First-principles data

Cd2MnNiO4 (cadmium manganese nickel oxide) (space group #156), 1 + 1 superlattice | MACE-MPA-0 (machine-learned potential) (remark: not the ground state) | volume 15 Å³/atom
C1 Mo1 N1 Ta2 W1 (space group #6), 1 + 1 superlattice | GGA-PBEsol | volume 13 Å³/atom
KLaTi2O6 (potassium lanthanum titanium oxide) (space group #123) | GGA-PBEsol | volume 12 Å³/atom
CuAu-ordered Ga2SbAs (space group P-4m2), 1 + 1 superlattice | GGA-PBE | volume 27 Å³/atom
NaLiTaNbO6 (space group R3), 2 + 2 superlattice | r2SCAN meta-GGA | volume 11 Å³/atom
WSeS (space group R3m), 2 + 2 superlattice | PET-OMat-S+D3(BJ) (machine-learned potential) | volume 19 Å³/atom
PdPtGe2 (palladium platinum germanide) (space group #26) | GGA-PBEsol | volume 16 Å³/atom
Sc-Nb compound ScNb (space group #164), 2 + 2 superlattice | MACE-MPA-0 (machine-learned potential) (remark: doubtful: it relaxed to a cell whose proportions differ from the given one's by over 8%) | volume 21 Å³/atom
Mo-Al-Ir compound Mo6AlIr (space group #200), 1 + 1 superlattice | GGA-PBE | volume 15 Å³/atom
Mo1 Nb2 S2 Se6 W1 (space group #25), 1 + 1 superlattice | GFN1-xTB (tight binding) | volume 18 Å³/atom
Al1 As3 Ga2 In1 Sb1 (space group #160), 1 + 1 superlattice | r2SCAN meta-GGA | volume 26 Å³/atom
Ge4 Si2 Sn1 Ti1 (space group #111), 1 + 1 superlattice | GGA-PBE | volume 24 Å³/atom
In2Al2As2BiSb (space group Pmm2), 1 + 1 superlattice | BLYP+D3(BJ) | volume 29 Å³/atom
Zr-Ti-Ta-W compound ZrTiTa2W2 (space group #53), 2 + 2 superlattice | EAM (force field) | volume 19 Å³/atom
ZnCdTe2 (space group P3m1), 4 + 4 superlattice | GGA-PBE | volume 33 Å³/atom
CoNiCu2 (space group P2/m), 1 + 1 superlattice | EAM (force field) | volume 12 Å³/atom
Co1 Ni1 S1 Se1 (space group #187), 2 + 2 superlattice | GGA-PBE | volume 14 Å³/atom
Co-Ir-Al compound CoIrAl2 (space group #123) | GGA-PBEsol | volume 12 Å³/atom
Sr2TiRuO6 (space group P4/mmm) | SevenNet-0 (machine-learned potential) | volume 12 Å³/atom
Fe-Co-Cu-Ni compound Fe4CoCuNi2 (space group #123), 1 + 1 superlattice | MACE-MPA-0 (machine-learned potential) | volume 12 Å³/atom
KSnP (potassium tin phosphide) (space group #186) | PET-OMAD-S (machine-learned potential) | volume 29 Å³/atom
ordered Nb0.5Ta0.5Si2 (space group #22) | r2SCAN meta-GGA | volume 15 Å³/atom
As2 Ga3 In1 P1 Sb1 (space group #6), 2 + 2 superlattice | GGA-PBEsol | volume 25 Å³/atom
ordered AlSb0.5As0.5 (space group #115), 1 + 1 superlattice | PET-OMAD-S (machine-learned potential) | volume 26 Å³/atom
ordered W0.5Mo0.5S2 (space group #187) | GFN1-xTB (tight binding) (remark: doubtful: it relaxed to a cell whose proportions differ from the given one's by over 8%) | volume 17 Å³/atom
Ge1 K2 Sb2 Sn1 (space group #156), 2 + 2 superlattice | GGA-PBEsol | volume 34 Å³/atom
HfZrMo2N4 (hafnium zirconium molybdenum nitride) (space group #187), 2 + 2 superlattice | PET-MAD-S 1.6 (machine-learned potential) | volume 11 Å³/atom
Al1 As1 In1 P1 (space group #25) | PET-OMat-S (machine-learned potential) | volume 25 Å³/atom
ordered ZnSe0.5S0.5 (space group #156), 2 + 2 superlattice | GGA-PBEsol | volume 21 Å³/atom
Ge1 Ni1 Pd1 Si1 (space group #6), 2 + 2 superlattice | GGA-PBE | volume 14 Å³/atom
half-Heusler MgCuSb (space group F-43m) | r2SCAN meta-GGA | volume 20 Å³/atom [observed: volume 19.55 Å³/atom (diffraction)]
alpha-Ti (space group P63/mmc) | GGA-PBE | volume 17 Å³/atom [observed: volume 17.64 Å³/atom (diffraction)]